DFT results

PBE0 gives CrNaO6Si2 pyroxene a B0 of 133 GPa. In the lab, it shows a bulk modulus of 127.5 GPa (single crystal, single-crystal X-ray P-V data to 9.28 GPa). LDA gives bcc barium metal a B0 of 10 GPa. Experiment gives it a bulk modulus of 10.3 GPa (300 K). r2SCAN+D4 predicts that CuAl2-type NiZr2 has a B0 of 124 GPa. In the lab, it shows a bulk modulus of 119 GPa (CuAl2 type (C16), extrapolated to 0 K). PET-MAD, Reuss's bound at 300 K, on a structure that the potential relaxed and DFT didn't gives diamond-cubic Ge (Fd-3m) a B0 of 58 GPa. In the lab, Ge (Fd-3m) shows a bulk modulus of 75 GPa (4-coordinated). MS2 predicts that rock-salt CsF (Fm-3m) has a B0 of 24 GPa. Experimentally, it has a bulk modulus of 23.89 GPa (NaCl structure, 298 K, from single-crystal elastic constants). r2SCAN0 predicts that PbBi2S4 (Pnma) (remark: it relaxed far from the starting structure) has a B0 of 29 GPa. Measurements on it find a bulk modulus of 51 GPa (galenobismutite, single crystal, third-order Birch-Murnaghan fit to 20.9 GPa, X-ray diffraction under pressure). BEEF-vdW predicts that Mg3Al2Si3O12 (Ia-3d) has a B0 of 160 GPa. Experiment gives it a bulk modulus of 171 GPa (pyrope, 300 K, synthetic sample, K' refined). vdW-DF3-opt2, under hydrostatic pressure gives 2H-tin(IV) sulfide a B0 of 27 GPa. In the lab, SnS2 (P-3m1) shows a bulk modulus of 27.9 GPa. revTPSS gives spinel-type zinc potassium cyanide a B0 of 15 GPa. revPBE+D3 predicts that rhombohedral Bi2Te3 (R-3m) has a B0 of 42 GPa. In the lab, Bi2Te3 (R-3m) shows a bulk modulus of 28.1 GPa (powder, equation-of-state fit below 3.2 GPa). revPBE gives rhombohedral LN (R3c) a B0 of 91 GPa. Experiment gives LiNbO3 (R3c) a bulk modulus of 117.38 GPa (trigonal, single crystal, 298 K, Hill average of single-crystal constants, adiabatic, ultrasonic pulse). MS2 predicts that tephroite (manganese(II) orthosilicate) has a B0 of 129 GPa. In experiments on Mn2SiO4 (Pnma), the bulk modulus is 129 GPa. r2SCANh predicts that YAB (yttrium aluminum borate) (R32) has a B0 of 210 GPa. r2SCAN predicts that skutterudite CeFe4P12 has a B0 of 169 GPa. In the lab, it shows a bulk modulus of 162 GPa (filled skutterudite, high-pressure X-ray diffraction). rev-vdW-DF2 predicts that rhombohedral CrO2Pd (R-3m) has a B0 of 175 GPa. PBEsol gives rutile manganese difluoride (P4_2/mnm) a B0 of 94 GPa. Experiment gives it a bulk modulus of 89 GPa (rutile, ultrasonic). rVV10 predicts that Tl (P63/mmc) has a B0 of 31 GPa. Measurements on it find a bulk modulus of 37.53 GPa (isothermal). OFR2 gives Nb (Im-3m) a B0 of 180 GPa. In experiments on it, the bulk modulus is 170 GPa (polycrystal, 293 K). vdW-DF3-opt2 predicts that rock-salt niobium(IV) carbide (Fm-3m) has a B0 of 311 GPa. Experiment gives NbC (Fm-3m) a bulk modulus of 320 GPa (298 K, isothermal). optB88-vdW gives half-Heusler BiLaPd a B0 of 73 GPa. r2SCAN+D4 predicts that Y3Ga5O12 (Ia-3d) has a B0 of 179 GPa. In experiments on it, the bulk modulus is 175 GPa (garnet, single crystal, from measured elastic constants, Brillouin scattering). BEEF-vdW, Reuss's bound, as under hydrostatic pressure gives monoclinic KPb2Cl5 (potassium lead chloride) (P2_1/c) a B0 of 11 GPa. r2SCAN gives orthorhombic Cu2Y (Imma) a B0 of 87 GPa. r2SCAN+D3 gives triclinic copper(II) tungstate a B0 of 128 GPa. When it is measured, the bulk modulus is 139 GPa. r2SCAN+D3 predicts that chalcopyrite zinc germanium diarsenide (I-42d) has a B0 of 73 GPa. r2SCAN+rVV10 predicts that trigonal Pb5Ge3O11 (PGO) (P3) has a B0 of 41 GPa. In experiments on Pb5Ge3O11 (P3), the bulk modulus is 39.44 GPa (trigonal, single crystal, 298 K, Hill average of single-crystal constants, adiabatic, resonance). RPBE gives rhombohedral elemental antimony (R-3m) a B0 of 26 GPa. In experiments on it, the bulk modulus is 39.7 GPa. B3LYP gives hexagonal titanium diboride a B0 of 258 GPa. When TiB2 (P6/mmm) is measured, the bulk modulus is 246 GPa (ceramic, average over several tests, plate impact tests). PBE predicts that cubic perovskite potassium niobium oxide has a B0 of 176 GPa. Measurements on KNbO3 (perovskite, Amm2) find a bulk modulus of 138 GPa. PBE gives chalcopyrite copper gallium ditelluride a B0 of 48 GPa. When it is measured, the bulk modulus is 44 GPa (chalcopyrite). r2SCANh predicts that cubic diamond (carbon) has a B0 of 462 GPa. As measured, it has a bulk modulus of 442 GPa (diamond, ultrasonic measurement). r2SCAN predicts that orthorhombic PRe2 (Pnma) has a B0 of 316 GPa. Measurements on PRe2 (Pnma) find a bulk modulus of 304 GPa (powder).